Computed values

| compound | space group | system | measured | theory | remark | result |
|---|---|---|---|---|---|---|
| tetragonal KMgYN2 | P-4m2, no. 115 | at 2 GPa | - | HSE06@PBE | - | calculated band gap 2.21 eV |
| orthorhombic CdZn3S4 | Amm2, no. 38 | - | Cd0.25Zn0.75S (alloy, P63mc): band gap = 3.2 eV (film, optical absorption) | HSE06@PBE | - | calculated band gap 2.93 eV |
| monoclinic SnGe5N8 | Pm, no. 6 | (001)-plane biaxial strain: -3.6% | - | DFT (PBEsol) | - | energy difference ΔE with respect to the unstrained lattice 29.96 meV per atom; mean in-plane stress (negative in compression) -10.46 GPa |
| aluminum | - | at 4 GPa | Al (Fm-3m) at ambient pressure: plasma energy = 14.8 eV, product of resistivity and mean free path = 7.6 10⁻¹⁶ Ω m² (single crystal, by Fuchs' model, residual resistivity against thickness) | DFT (PBEsol) | - | average DOS within approximately ±0.2 eV of the Fermi level 0.377 states/eV per atom; average v_F 14.82 10⁵ m/s; polarization-averaged intraband plasma energy 12.46 eV; mean ρ_0 × λ over crystal directions 4.979 10⁻¹⁶ Ω m² |
| orthorhombic WHfO4 | Cmmm, no. 65 | at 8 GPa | - | PW91 | - | average DOS within approximately ±0.2 eV of the Fermi level 0.725 states/eV per atom |
| La2GaAlO6 | P4/mbm | - | - | MACE-MPA-0 (machine-learned potential) | - | mean atomic volume 11.6 Å³/atom |
| hexagonal MoPtSe4 | P-6m2, no. 187 | - | - | rVV10 | - | minimum optical phonon frequency ω_min at the Γ point (imaginary modes negative) 18.95 1/cm |
| orthorhombic Ag2CdPb | Pmm2, no. 25 | - | - | SevenNet-l3i5 (machine-learned potential) | without LO-TO splitting | maximum zone-center phonon frequency (no LO-TO splitting) 119 1/cm |
| tetragonal Pb2OS | P-4m2, no. 115 | - | - | rev-vdW-DF2 | - | mean atomic volume 22.7 Å³/atom |
| tetragonal thorium diantimonide | P4/nmm, no. 129 | (110)-plane biaxial strain: +1.5% | - | DFT (PBEsol) | - | minimum optical phonon frequency ω_min at the Γ point (imaginary modes negative) 46.71 1/cm |
| Sn3Ge5Se7Te | Pm | - | - | TASK | - | m_e* 0.24 m₀ |
| Lu2Si2O7 | C2/m | +2% biaxial strain in the (001) plane | unstrained Lu2Si2O7 (C2/m): volume = 12.51 Å³/atom (293 K, diffraction) | DFT (PBE) | - | mean atomic volume 12.9 Å³/atom |
| LiVO3 | R-3 | - | - | vdW-DF-cx | - | m_h* (harmonic average over directions) 1.869 m₀ |
| InGaO3 | R-3 | +1.6% biaxial strain in the (0001) plane, other dimensions held | - | DFT (PBEsol) | - | m_e* 0.16 m₀ |
| Bi4PO4Br | C2/m | - | - | SevenNet-0 (machine-learned potential) | - | minimum optical phonon frequency ω_min at the Γ point (imaginary modes negative) -35.62 1/cm |
| cubic Ru3Al | Fm-3m, no. 225 | in the Cu3Al lattice | - | DFT-LDA | - | bulk modulus B 502 GPa |
| Rb2Sn2O5 | P4/mmm | - | - | DFT (PBEsol) | - | average DOS within approximately ±0.2 eV of the Fermi level 0.091 states/eV per atom; G_VRH 37.04 GPa; VRH-averaged elastic modulus E 96.75 GPa; second-order elastic constant C11 152.7 GPa; second-order elastic constant C12 124.9 GPa; second-order elastic constant C13 37.29 GPa |
| orthorhombic KNaVNbO6 | Pmmm, no. 47 | in the KNaTaNbO6 lattice | - | SevenNet-l3i5 (machine-learned potential) | without LO-TO splitting | maximum zone-center phonon frequency (no LO-TO splitting) 698 1/cm |
| Mg2Cd2Se3Te | Cm | -1.2% biaxial strain in the (001) plane | - | DFT (PBE) | - | longest Mg bond length in the first coordination shell 2.789 Å; out-of-plane strain normal to (001) 1.440 % |
| trigonal GeSiC2 | P3m1, no. 156 | - | - | DFT (PBEsol) | without LO-TO splitting | maximum zone-center phonon frequency (no LO-TO splitting) 854 1/cm |
| rhombohedral Hf2IrAgSn2 | R3m, no. 160 | ε_[1-100] = -0.8%, uniaxial | - | DFT-LDA | doubtful | m_e* 0.44 m₀ |
| tetragonal mercury thiogallate | P-42m, no. 111 | - | - | r2SCAN meta-GGA | doubtful | m_h* (harmonic average over directions) 0.862 m₀ |
| Ga3AlAs4 | Pmm2 | +1% uniaxial strain along [100] | Ga0.75Al0.25As (alloy, F-43m): band gap = 1.81 eV (film, 300 K, direct, reflectivity) | HSE06@PBE | - | calculated min. direct gap 1.480 eV |
| hexagonal V2CO | P-6m2, no. 187 | - | - | BLYP | - | average v_F 2.089 10⁵ m/s |